Simulation summary

formula; space group; case; theory; remark; calculated E_gap [eV]; experiment
FeCo3Ni2; C2/m; -; HSE06; -; 0.0; -
BaPd₈P₂(001) slab; C2/m; film thickness 15.0 Å; r2SCAN; -; 0.0; -
Hf2SnSe6; P-31m; sheet, 2 layers; TASK; -; 0.9; -
MoP₂(100) slab; Cmc2₁; film thickness 6.2 Å; HSE06; -; 0.0; bulk MoP2 (orthorhombic Cmc21): band gap = 0 eV (metallic, no gap)
Sr₂Pd₂Zn₃; C2/m; -; LDA; -; 0.0; -
MnTeMoO₆; P2₁2₁2; -; HSE03; not the ground state; 2.6; -
CdHg2Te3; Cc; (010) surface, 13.8 Å film; PBEsol+D3; -; 0.7; -
In2Ga2S3Se3; C2; (100) surface, 19.0 Å film; HSE06; -; 1.1; -